SrAuCuGe2 (space group I-4m2), +2.25% biaxial strain in the (001) plane
functional: HSE06
volume per atom: 20.7 Å³/atom

AgCu3YMg (space group R3m)
functional: HSE12s
volume per atom: 17.3 Å³/atom

corderoite (Hg3S2Cl2)
functional: r2SCAN
volume per atom: 26.5 Å³/atom
experiment: volume = 25.52 Å³/atom (diffraction)

Hf2Ge (space group I4/mcm), -1% uniaxial strain along [110]
functional: PET-MAD-S 1.6 (machine-learned potential)
volume per atom: 19.0 Å³/atom

InN
functional: PET-MAD-S 1.6 (machine-learned potential)
volume per atom: 15.5 Å³/atom
experiment: volume = 15.39 Å³/atom (diffraction)

CuPtSc (space group I4mm)
functional: PBEsol
volume per atom: 15.6 Å³/atom

SrNa2Br4 (space group C2/m)
functional: r2SCAN+D3(BJ)-ATM
volume per atom: 31.7 Å³/atom

PdNaCsH2 (space group I4mm), -0.75% biaxial strain in the (001) plane
functional: PBEsol
volume per atom: 21.3 Å³/atom

TiTlAuAg2Se4 (space group P-42m)
functional: HSE06
volume per atom: 29.0 Å³/atom

Ag2CdI4 (space group I-42m), -2.4% biaxial strain in the (100) plane
functional: PET-OMat-S (machine-learned potential)
volume per atom: 39.8 Å³/atom

SiO2 (space group P6_322), +1.6% uniaxial strain along [0001]
functional: PBEsol
volume per atom: 15.9 Å³/atom
experiment: unstrained SiO2 (P3221): volume = 12.58 Å³/atom (298 K, diffraction)

GaS (space group R3m)
functional: rev-vdW-DF2
volume per atom: 21.8 Å³/atom
experiment: GaS (P63/mmc): volume = 21.57 Å³/atom (diffraction)

PtRhMoTa (space group Pmmm)
functional: BEEF-vdW
volume per atom: 15.7 Å³/atom

ordered NaSe0.5S0.5 (space group P6_3mc)
functional: PET-OMat-S (machine-learned potential)
volume per atom: 24.3 Å³/atom

C2BiO3 (space group C2/m)
functional: r2SCAN+D3(BJ)
volume per atom: 13.7 Å³/atom

hexagonal delafossite CuYO2, -1% biaxial strain in the (0001) plane
functional: MACE-MPA-0 (machine-learned potential)
volume per atom: 15.7 Å³/atom

Zr2NbC (space group Cmcm), +2% biaxial strain in the (010) plane
functional: HSE06
volume per atom: 17.0 Å³/atom

Ag2BaS2 (space group P-3m1)
functional: PBEsol
volume per atom: 22.8 Å³/atom
experiment: volume = 23.97 Å³/atom (diffraction)

InZnSrGe2 (space group Imm2)
functional: HSE06
volume per atom: 23.3 Å³/atom

PbSnSe2 (space group P4/mmm), -0.8% biaxial strain in the (001) plane
functional: r2SCAN
volume per atom: 28.0 Å³/atom

ScTiCo4 (space group F-43m)
functional: r2SCAN
volume per atom: 12.4 Å³/atom

PdCaSiN (space group P4/nmm)
functional: MS-PBEl
volume per atom: 16.0 Å³/atom

Ba5Ta4O15 (space group P-3m1), -1.6% uniaxial strain along [1-100]
functional: r2SCAN50
volume per atom: 13.9 Å³/atom
experiment: unstrained Ba5Ta4O15 (P-3m1): volume = 14.29 Å³/atom (298 K, diffraction)

Al4Pt2RhCu (space group P4mm)
functional: PET-OMat-S (machine-learned potential)
volume per atom: 14.1 Å³/atom